| crystal | space group | case | functional | remark | ΔE<sub>f</sub> [eV per atom] | experimental value |
|---|---|---|---|---|---|---|
| hexagonal intermetallic Ni<sub>3</sub>Cd | P6<sub>3</sub>/mmc, hexagonal | - | r²SCAN | - | 0.14 | - |
| Mg2CoZn3 | R-3m | - | r²SCAN | - | -0.11 | - |
| B8 AlAs | - | - | PBEsol | - | -0.26 | AlAs (F-43m): formation enthalpy -116.32 kJ/mol (298.15 K) |
| epsilon-Ag<sub>3</sub>Sn | Pmmn, orthorhombic | - | HSE06 | doubtful: it includes the strain energy of another functional's geometry | -0.03 | formation enthalpy -18.76 kJ/mol (298.15 K, solid-state EMF at 327-427 K) |
| trigonal Na<sub>2</sub>SrSe<sub>2</sub> (sodium strontium selenide) | P-3m1, trigonal | - | RPA@r²SCAN | - | -1.71 | - |
| tetragonal Cs<sub>2</sub>Cd<sub>2</sub>PSb | P4mm, tetragonal | - | OFR2 | doubtful: it includes the strain energy of another functional's geometry | -0.42 | - |
| monoclinic TiSnSe<sub>2</sub>S<sub>2</sub> | Cm, monoclinic | periodic 1/1 multilayer | r²SCAN+D3(BJ) | - | -0.90 | - |
| monoclinic intermetallic Zn<sub>2</sub>GaMg | C2/m, monoclinic | - | r²SCAN-L | doubtful: it includes the strain energy of another functional's geometry | 0.00 | - |
| tetragonal CaCdSi<sub>2</sub>O<sub>6</sub> | P4/mmm, tetragonal | periodic 1/1 multilayer | r²SCAN | - | -2.56 | - |
| hexagonal intermetallic NpAlGa | P6/mmm, hexagonal | periodic 2/2 multilayer | MACE-MPA-0 (machine-learned potential) | - | -0.14 | - |
| Mg4ZnSiAl4 | Pmma | 2 + 2 superlattice | PBEsol | - | 0.03 | - |
| orthorhombic intermetallic RuBi | Pnma, orthorhombic | - | r²SCAN | doubtful | 0.32 | - |